First-principles data

Compound	Space group	Case	experiment	Theory	Atomic volume [A^3/atom]
Mo3W2	R-3m, no. 166	at 10 GPa	-	rSCAN	15.6
YLuO3	P3m1	-2% biaxial strain in the (11-20) plane	-	PET-MAD-S 1.6 (machine-learned potential)	12.8
Pb2Si3C3Sn2	R3m, no. 160	-	-	rev-vdW-DF2	19.1
wurtzite CdTe	P63mc, no. 186	+1% uniaxial strain along [1-100]	unstrained CdTe (F-43m): volume 34.01 Å³/atom (diffraction)	Stillinger-Weber (force field)	34.6
Nb3TaSe8	P2/m, no. 10	+1% biaxial strain in the (100) plane	-	SevenNet-l3i5 (machine-learned potential)	22.7
TiSiC2	P3m1, no. 156	-	-	PET-OMat-S+D3(BJ) (machine-learned potential)	11.6
AcH2	Fm-3m, no. 225	-2.25% uniaxial strain along [111]	-	LDA+SOC	16.0
BiLiTe2	R3m, no. 160	-	-	DFT-PBE	38.9
L10 PdPt	P4/mmm	-	-	DFT-r2SCAN	15.1
Zn3SeTe2	P3m1, no. 156	-	-	DFT (LDA)	24.9
hcp Co	P63/mmc, no. 194	at 20 GPa	Co (P63/mmc) at ambient pressure: volume 11.08 Å³/atom (diffraction)	PET-OMat-S (machine-learned potential)	9.5
GaInP2	P3m1, no. 156	+0.8% biaxial strain in the (0001) plane	-	PW91	24.3